Simulation summary

N₆Nb₅V (space group #187) was studied in PBE, where its cell volume per atom equals 10.4 A^3/atom.

Within PBEsol, Pd2CoNiO4 (space group P2/m) (-4.5% uniaxial strain along [001]) is found to have a unit-cell edge length a of 4.956 Å, a b of 2.868 Å, a cell parameter along the c axis of 5.849 Å, a volumetric mass density of 8.055 g cm⁻³, a mean nearest-neighbour (NN) spacing of 1.898 Å and a shortest bond length from Pd to its first coordination sphere of 1.938 Å.

Experiment gives HfO2 (phase not stated) at ambient pressure a band gap of 5.8 eV (approximate). Within r²SCAN, hafnium dioxide (HfO₂) (space group #29) (at 8 GPa) is found to have a theoretical energy band gap of 4.93 eV.

Cd₆S₃Se₂Te (space group #157) was studied in PBE, where its elastic stiffness constant C13 equals 32.52 GPa, its elastic stiffness constant C33 equals 77.40 GPa and its elastic stiffness constant C44 equals 12.89 GPa.

Within PBE0@PBE, ordered Ge₀.₇₅Si₀.₂₅O₂ (space group #71) (-3.6% uniaxial strain along [100]) is found to have a theoretical energy band gap of 4.95 eV.

Within GW (G₀W₀@PBE), tetragonal SiS2 (space group I-42d) is found to have a theoretical energy band gap of 4.01 eV.

ordered Mg₀.₅Zn₀.₅SiO₃ (space group #8) (on the lattice of MgZnGe2O6) was studied in PBEsol (remark: doubtful), where its orientationally averaged effective hole mass (harmonic average) equals 3.264 m_0.

ordered AlSb₀.₂₅As₀.₇₅ (space group #215) (+1.5% biaxial strain in the (001) plane, other dimensions held) was studied in PBEsol, where its mean nearest-neighbour (NN) spacing equals 2.524 Å, its shortest bond length from As to its first coordination sphere equals 2.509 Å and its longest As–neighbour distance in the first coordination sphere equals 2.510 Å.

Within PBE, Cr₃Si₅SnZr₃ (space group #71) is found to have a unit-cell edge length a of 5.264 Å, a b of 8.171 Å and a cell parameter along the c axis of 17.49 Å.

Within rev-vdW-DF2, As₂Ge₂Te₅ (space group #164) (-1% biaxial strain in the (0001) plane) is found to have a theoretical energy band gap of 0.35 eV.

Within PBEsol, CaO₈Ta₂Zr (space group #5) (-1% biaxial strain in the (100) plane) is found to have a longest Zr–neighbour distance in the first coordination sphere of 2.359 Å and a perpendicular strain ε⊥ along the (100) normal of 0.675 %.

AlGaInN₃ (space group #156) (+0.75% biaxial strain in the (0001) plane) was studied in HSE06@PBE, where its theoretical energy band gap equals 1.88 eV.

AlBiO₂Te (space group #107) was studied in LDA, where its formation energy from the elements equals -1.50 eV per atom.

Within PBE, GaTaCGe (space group P3m1) (-1% biaxial strain in the (0001) plane) is found to have a mean density of states in a window of roughly ±0.2 eV centred on EF of 0.411 states/eV per atom, a strain energy per atom of 2.457 meV atom⁻¹ and an average in-plane stress (tensile positive) of -2.119 GPa.

CoCuNb₂ (space group #6) was studied in PBEsol, where its cell volume per atom equals 14.0 A^3/atom.

Si₈Ti₅V₃ (space group #65) (+1% uniaxial strain along [001]) was studied in LDA, where its mean density of states in a window of roughly ±0.4 eV centred on EF equals 0.724 states/eV per atom.

W2S3Se (space group P3m1) (+3% uniaxial strain along [11-20], other dimensions held) was studied in HSE06@PBE, where its theoretical energy band gap equals 1.25 eV.

Within GW (G₀W₀@PBE), rock-salt barium monotelluride (-1.5% uniaxial strain along [111]) is found to have a theoretical minimum direct band gap of 2.894 eV.

Within PBE, CrSi₆Zr₂ (space group #21) (-3.6% biaxial strain in the (100) plane) is found to have a cell volume per atom of 14.4 A^3/atom.

Experiment gives Mg2SiO4 (Pnma) a volume of 10.33 Å³/atom (298 K, diffraction). dimagnesium silicate (Mg₂SiO₄) (space group #186) was studied in MACE-MPA-0 (machine-learned potential), where its cell volume per atom equals 11.0 A^3/atom.

Within PBE, InAl2GaPAs3 (space group Pm) (+1.5% biaxial strain in the (001) plane) is found to have a cell volume per atom of 24.8 A^3/atom.

Within rVV10, NaSSbTe (space group #25) is found to have a mean density of states in a window of roughly ±0.4 eV centred on EF of 0.237 states/eV per atom.

Within PBEsol, strontium digallide (SrGa₂) (space group #191) (-3% uniaxial strain along [1-100]) is found to have a mean density of states in a window of roughly ±0.2 eV centred on EF of 0.428 states/eV per atom, a mean carrier speed at the Fermi energy of 5.744 10⁵ m/s and a uniaxial stress (+ tensile, − compressive) of -3.726 GPa.

Measurements on NaH (Fm-3m) find a refractive index of 1.47 (at 589 nm, 298 K). sodium hydride (NaH) (space group #225) was studied in PBEsol, where its mean high-frequency relative permittivity equals 3.261, its directionally averaged long-wavelength refractive index equals 1.806 and its extraordinary minus ordinary refractive index equals 0.000.

Within PBE, cubic potassium hexabromostannate(IV) (space group #225) (on the lattice of K2SeBr6) (remark: doubtful) is found to have an orientationally averaged effective hole mass (harmonic average) of 1.135 m_0.

ordered In₀.₅Ga₀.₅S (space group #187) was studied in PBEsol+D3(BJ)-ATM, where its softest optical mode frequency at q = 0 (negative if unstable) equals 25.14 cm^-1.

Within PBEsol, a free-standing 2D crystal of HfS₂Se₂Sn (+3% uniaxial strain in its plane, at right angles to a shortest lattice vector) is found to have a work function of 5.82 eV.

Experiment gives unstrained CsCdBr3 (P63/mmc) a refractive index of 1.76 (at 1000 nm, quoted in a review table). cesium cadmium tribromide (CsCdBr₃) (space group #194) (+1% uniaxial strain along [0001], other dimensions held) was studied in PBEsol, where its softest optical mode frequency at q = 0 (negative if unstable) equals 18.37 cm^-1, its mean high-frequency relative permittivity equals 3.539, its directionally averaged long-wavelength refractive index equals 1.881 and its extraordinary minus ordinary refractive index equals 0.048.

CdZnTe2 (space group P3m1) (at 1.5 GPa) was studied in PET-OMat-S (machine-learned potential), where its cell volume per atom equals 31.7 A^3/atom.

Al₄Ni₃ (space group #12) was studied in MEAM (force field) (remark: doubtful: it relaxed to a cell whose proportions differ from the given one's by over 8%), where its softest optical mode frequency at q = 0 (negative if unstable) equals 163.9 cm^-1.

AgCuIn₂ (space group #99) was studied in rev-vdW-DF2, where its cell volume per atom equals 20.0 A^3/atom.

CdCl₂F₂Rb₂ (space group #123) was studied in PET-MAD-S 1.6+D3(BJ) (machine-learned potential), where its elastic stiffness constant C11 equals 60.13 GPa, its elastic stiffness constant C12 equals 23.11 GPa, its elastic stiffness constant C13 equals 2.90 GPa, its elastic stiffness constant C33 equals 25.73 GPa and its elastic stiffness constant C44 equals -0.88 GPa.